Computed values

According to PBE, Ga₃Al₃As₂Sb₄ (No. 8) (-2.4% biaxial (100) strain at constant perpendicular cell length) has a theoretical smallest direct gap of 0.330 eV.
At the PBE level, Sc₂InAlO₆ (No. 187) (at 16 GPa) shows a theoretical smallest direct gap of 3.451 eV.
At the LAK level, Rb2O6IBr (Cm) shows a theoretical smallest direct gap of 3.236 eV.
According to GLLB-SC, a freestanding sheet of W₂Mo₂Se₃STe₄ (both in-plane lattice constants changed by +1%) has a theoretical smallest direct gap of 1.642 eV.
At the PBE level, Al₃PAsSb (No. 156) shows a theoretical smallest direct gap of 0.679 eV.
At the PBE level, MgZnO2 (P3m1) shows a theoretical smallest direct gap of 1.901 eV. Experimentally, MgZnO2 (alloy, P63mc) has a band gap of 4.5 eV (film).
According to PBEsol, a freestanding sheet of KSbSeTe has a theoretical smallest direct gap of 0.603 eV.
According to LDA (VWN), hexagonal BN has a theoretical smallest direct gap of 3.395 eV. Experimentally, BN (hexagonal (layered), P63/mmc) has a smallest direct gap of 6.42 eV (film, 300 K, photocurrent excitation spectroscopy).
According to HSE06@PBE, low cristobalite (SiO₂) has a theoretical smallest direct gap of 7.406 eV. Experimentally, SiO2 (P42/mnm) has an optical gap of 8.75 eV (single crystal, 290 K, optical absorption threshold).
At the PBEsol level, ordered Cs₀.₇₅Rb₀.₂₅F (No. 65) shows a theoretical smallest direct gap of 5.124 eV.
According to LDA, a freestanding sheet of Cs₂S has a theoretical smallest direct gap of 1.447 eV.
According to HSE06@PBE, ordered SnS₀.₆Se₁.₄ (No. 8) has a theoretical smallest direct gap of 1.284 eV.
According to rSCAN, Cd₄Pb₂S₃Se₃ (No. 156) has a theoretical smallest direct gap of 1.510 eV.
At the PBE level, ordered Sn₀.₁₂₅Si₀.₈₇₅C (No. 160) shows a theoretical smallest direct gap of 2.064 eV.
According to HSE06@PBE, SrIn₂Se₄ (No. 66) has a theoretical smallest direct gap of 2.614 eV.
According to GW (G0W0@PBE), half-Heusler HfPtGe (F-43m) has a theoretical smallest direct gap of 1.431 eV.
According to HSE06, MoSeS (No. 164) (+2.4% (0001) biaxial strain) has a theoretical smallest direct gap of 1.897 eV.
At the PW91 level, Na₃As (No. 194) shows a theoretical smallest direct gap of 0.174 eV.
According to PBEsol, BaPbTi₂O₆ (No. 25) (under uniaxial strain of +2% in the [001] direction) has a theoretical smallest direct gap of 2.257 eV.
At the HSE06 level, ilmenite CdTiO₃ (No. 148) (+2% biaxial (0001) strain at constant perpendicular cell length) shows a theoretical smallest direct gap of 4.650 eV. Experimentally, CdTiO3 (R-3) has a band gap of 3.98 eV (film, 125.07 nm, UV-Vis transmission).
At the PBEsol level, brownmillerite-type Sr₂In₂O₅ (uniaxial ε_[100] = +1.6%, ε_⊥ = 0) shows a theoretical smallest direct gap of 0.911 eV.
At the PBE0@PBE level, InF₃ (No. 167) (at 4 GPa) shows a theoretical smallest direct gap of 7.259 eV. Experimentally, InF3 (R-3c) at ambient pressure has a band gap of 8.2 eV.
At the HSE06@PBE level, Pb₃HfSn₂O₉ (No. 65) shows a theoretical smallest direct gap of 3.822 eV.
According to LDA, ordered W₀.₅Mo₀.₅O₂ (No. 187) (-3% biaxial (0001) strain at constant perpendicular cell length) has a theoretical smallest direct gap of 1.525 eV.